Calculated properties

GGA-PBEsol predicts that orthorhombic Ga3PAs2 [Imm2] has a transverse speed of sound in a polycrystal of 3.061 km/s and an elastic Debye temperature of 361.9 K. r²SCAN+D3(BJ) predicts that In3AlSb4 [Pmm2] has a transverse speed of sound in a polycrystal of 2.169 km/s and an elastic Debye temperature of 224.4 K. GGA-PBE predicts that TaNb [Cmmm] has a transverse speed of sound in a polycrystal of 2.041 km/s and an elastic Debye temperature of 260.3 K. When TaNb (alloy, Im-3m) is measured, the Debye temperature is 260 K (calorimetric, low-temperature specific heat). GGA-PBEsol gives MgCd2ZnO4 [Pm] a transverse speed of sound in a polycrystal of 2.158 km/s and an elastic Debye temperature of 302.9 K. MACE-MPA-0 (machine-learned potential) gives monoclinic HfZrTiN3 [C2/c] a transverse speed of sound in a polycrystal of 3.836 km/s and an elastic Debye temperature of 567.9 K. PET-OMAD-S (machine-learned potential) gives monoclinic TiMoN [P21/c] a transverse speed of sound in a polycrystal of 3.511 km/s and an elastic Debye temperature of 512.8 K. GGA-PBEsol gives orthorhombic SrZrSi2 [Amm2] a transverse speed of sound in a polycrystal of 3.105 km/s and an elastic Debye temperature of 365.4 K. LDA gives cubic ordered Si0.5Sn0.5 [Fm-3m] a transverse speed of sound in a polycrystal of 2.160 km/s and an elastic Debye temperature of 258.8 K. GGA-PBEsol gives rhombohedral ordered Cd0.5Zn0.5O [R-3m] a transverse speed of sound in a polycrystal of 2.560 km/s and an elastic Debye temperature of 383.1 K. GGA-PBEsol gives CsLiO [Cmcm] a transverse speed of sound in a polycrystal of 1.171 km/s and an elastic Debye temperature of 134.5 K. GFN1-xTB (tight binding) predicts that rhombohedral ordered Sn0.2Si0.8C [R3m] has a transverse speed of sound in a polycrystal of 5.425 km/s and an elastic Debye temperature of 790.5 K. r²SCAN gives orthorhombic ordered AlAs0.75Sb0.25 [Pmm2] a transverse speed of sound in a polycrystal of 3.276 km/s and an elastic Debye temperature of 373.4 K. vdW-DF-cx gives Al2AsSb [P-4m2] a transverse speed of sound in a polycrystal of 2.876 km/s and an elastic Debye temperature of 319.6 K. GGA-PBEsol gives MgHfTa2O8 [P2] a transverse speed of sound in a polycrystal of 3.001 km/s and an elastic Debye temperature of 442.6 K. Tersoff (force field) predicts that R8 Si [R-3] has a transverse speed of sound in a polycrystal of 3.954 km/s and an elastic Debye temperature of 500.5 K. When Si (Fd-3m) is measured, the transverse speed of sound is 5.41 km/s. When Si (diamond, Fd-3m) is measured, the Debye temperature is 640 K (300 K). GGA-PBEsol gives tetragonal PdMg [P4/mmm] a transverse speed of sound in a polycrystal of 2.362 km/s and an elastic Debye temperature of 316.7 K. GGA-PBEsol predicts that Sc5GaN6 [P-6m2] has a transverse speed of sound in a polycrystal of 4.122 km/s and an elastic Debye temperature of 586.8 K. GGA-PBEsol predicts that monoclinic Cu2InAlO4 [P2/m] has a transverse speed of sound in a polycrystal of 3.051 km/s and an elastic Debye temperature of 448.7 K. GGA-PBEsol gives cubic MoTi [Pm-3m] (remark: doubtful) a transverse speed of sound in a polycrystal of 1.456 km/s and an elastic Debye temperature of 199.2 K. GGA-PBEsol predicts that orthorhombic ordered Si0.5Ge0.5 [Pmma] has a transverse speed of sound in a polycrystal of 3.772 km/s and an elastic Debye temperature of 447.4 K. GGA-PBEsol gives ZrNb [Cmmm] a transverse speed of sound in a polycrystal of 1.718 km/s and an elastic Debye temperature of 215.9 K. As measured, Nb0.5Zr0.5 (alloy, bcc, Im-3m) has a Debye temperature of 238 K (calorimetric). SevenNet-l3i5 (machine-learned potential) gives NbVW2 [Cm] a transverse speed of sound in a polycrystal of 2.005 km/s and an elastic Debye temperature of 268.5 K. GGA-PBE predicts that hcp Tc has a transverse speed of sound in a polycrystal of 3.540 km/s and an elastic Debye temperature of 483.6 K. As measured, it has a transverse speed of sound of 3270 m/s (hcp, polycrystal, 298 K) and a Debye temperature of 411 K (A3). GGA-PBEsol predicts that monoclinic Cd6SeTe5 [Cm] has a transverse speed of sound in a polycrystal of 1.565 km/s and an elastic Debye temperature of 163.1 K.